Computed values

Sc6NiRu in I4/mmm by r2SCAN → total magnetic moment per atom 0.50 μ_B/atom
Y2Si in P-62m by r2SCAN → unscreened Drude plasma frequency ħω_p 1.99 eV, lowest of the three principal unscreened plasma energies 1.39 eV, lowest bulk plasmon energy 14.00 eV, percentage of solar radiation absorbed by an opaque slab 55 %, T_vis of a 10 nm film 25 %, hyperbolic spectral bandwidth Δ(ħω) 0.00 eV
ZnReF6 in R-3 by r2SCAN → in-plane (ab) electron effective mass 8.9 mₑ, effective electron mass in the c direction 10 mₑ
C10H16N2O3S4 in C2/c by r2SCAN+rVV10 → V/N 10.1 A^3/atom; vs observed: volume 11.05 Å³/atom (300 K, diffraction)
Tl2SrO2 in R-3m by r2SCAN+rVV10 shifted to the HSE06 gap → zero-frequency electronic refractive index 2.52, ε_inf 6.34, 589 nm refractive index 2.76, birefringence Δn at long wavelengths 0.006, refractive-index anisotropy at 589 nm 0.001, direct optical absorption onset E_onset at 1 μm⁻¹ 2.69 eV
Zr2Pd4In3 in P-3m1 by r2SCAN → average Bader volume of Zr 14.4 Å^3, average Bader volume of Pd 20.1 Å^3, average Bader volume of In 18.9 Å^3
La5AuGe3 in P-62m by r2SCAN → total DOS at the Fermi energy calculated with SOC 0.53 per eV per atom
K2Cr2USe6 in C2/m by HSE06 → calculated band gap Eg 1.56 eV
YAg8Al4 in I4/mmm by r2SCAN → mean net atomic charge of Y from Bader analysis 1.76 e, mean net atomic charge of Ag from Bader analysis -0.70 e, mean net atomic charge of Al from Bader analysis 0.96 e
ZrWMo14 in Cmmm by r2SCAN → electric field gradient (EFG) Vzz at tungsten nuclei -5.25 ×10²¹ V/m², asymmetry parameter η of the W EFG tensor 0.02
ordered Sn0.8Ge0.2Se in I4 by r2SCAN+rVV10 → mean net atomic charge of Sn from Bader analysis 0.91 e, mean net atomic charge of Ge from Bader analysis 0.69 e, mean net atomic charge of Se from Bader analysis -0.87 e
ErPd3S4 in Pm-3n by r2SCAN → DOS at EF 0.42 per eV per atom